TPSS gives Mn2SbCl [P4mm] a largest atomic spin magnetic moment of 3.610 μ_B.
optB88-vdW gives Pb2Si3C5 [P3m1] a calculated direct gap Eg,dir of 1.046 eV.
DFT (PBE) gives VTaC2 [R-3m] (+0.75% uniaxial strain along [0001]) a N(E) within ~0.2 eV of EF of 0.414 states/eV per atom, an avg. Fermi velocity vF of 4.823 10⁵ m/s, an energy relative to the unstrained structure of 0.833 meV per atom and a tension-positive uniaxial stress of 3.591 GPa.
SevenNet-0 (machine-learned potential) predicts that MAX-phase Ti2AlN (-2.4% biaxial strain in the (0001) plane) has an energy relative to the unstrained structure of 11.03 meV per atom and a mean in-plane stress σ∥ (positive = tensile) of -5.647 GPa.
WC gives B2 NiAl [Pm-3m] (-2.4% uniaxial strain along [001], other dimensions held) a calculated band gap of 0.00 eV. As measured, unstrained NiAl (CsCl structure, Pm-3m) has a band gap of 0 eV (metallic, no gap).
SCAN predicts that a sheet of SnI2 (on the lattice of PbI2) has a calculated direct gap Eg,dir of 2.635 eV.
DFT (PBEsol) predicts that seifertite (SiO2) [Pbcn] has a B0 of 310 GPa. Experimentally, SiO2 (amorphous, fused silica) has a bulk modulus of 36.6 GPa.
DFT (PBE) predicts that Nb5Ge3 [I4/mcm] has a mean atomic volume of 17.0 Å3/atom.
LAK predicts that Li4TaRh3O8 [R-3m] has a net magnetic moment μ of 0.12 Bohr magnetons per atom.
DFT-LDA predicts that a sheet of TiPt2S2Se4 has a hole effective mass (harmonic mean over directions) of 0.295 mₑ.
r2SCAN+rVV10 gives MgZnSi2As4 [I-4] (-3.6% uniaxial strain along [110]) (remark: doubtful) an average electron effective mass of 0.26 mₑ.
DFT (r2SCAN) gives Au [Fm-3m] a mean atomic volume of 17.6 Å3/atom. In experiments on Au (Fm-3m), the volume is 16.88 Å³/atom (293 K, diffraction).
PET-OMat-S (machine-learned potential) predicts that RbWO3 [Pm-3m] has a mean atomic volume of 13.4 Å3/atom.
DFT (PBEsol) gives CrNbS4 [Cmmm] (-1% uniaxial strain along [001]) a unit-cell parameter a of 8.052 Å, a b of 8.167 Å, a unit-cell edge length c of 3.323 Å, a ρ of 4.151 g/cm³, a mean nearest-neighbour distance of 2.323 Å and a smallest first-neighbour distance of chromium of 2.280 Å.
DFT (PBE) predicts that CdC6 [P6/mmm] (remark: doubtful: the k-mesh, or the interpolation on it, may be too coarse) has a smallest first-neighbour distance of carbon of 1.422 Å and a largest C–ligand distance in the first coordination shell of 1.428 Å.
PBE+D3(BJ) predicts that SrSbSe2F [P4/nmm] (-1.2% biaxial strain in the (001) plane) has a relative change in the (001) interplanar spacing of 1.053 %.